Simulation summary

compound	space group	theory	volume [Å³/atom]	experiment
C40 Al2W	-	r2SCAN meta-GGA	15.2	-
barium metatantalate (BaTa2O6)	P4/mmm, no. 123	r2SCAN meta-GGA	14.1	-
AlC6As	P63mc, no. 186	r2SCAN meta-GGA	17.2	-
Al3Re5	P4/nmm, no. 129	r2SCAN meta-GGA	14.2	-
Au5Ag6Mg5La3Ca4Te7	P4mm, no. 99	DFT (PBEsol)	24.2	-
α-cobalt metavanadate	-	r2SCAN+U	11.2	CoV2O6 (C2): volume 11.12 Å³/atom (diffraction)
Fe2BaN2	Pmmn, no. 59	r2SCAN meta-GGA	15.6	-
lutetium orthophosphate (LuPO4)	P6222, no. 180	r2SCAN meta-GGA	13.7	LuPO4 (I41/amd): volume 11.45 Å³/atom (diffraction)
Ga2BaSi2As2	R-3m, no. 166	r2SCAN+rVV10	23.8	-
ZrHfCa2N4	I-4m2, no. 119	r2SCAN meta-GGA	13.0	-
BiAgP2Se6	P312, no. 149	r2SCAN meta-GGA	28.2	BiAgP2Se6 (R-3): volume 25.30 Å³/atom (293 K, diffraction)
Mg6B2N	P-6m2	DFT (PBEsol)	15.5	-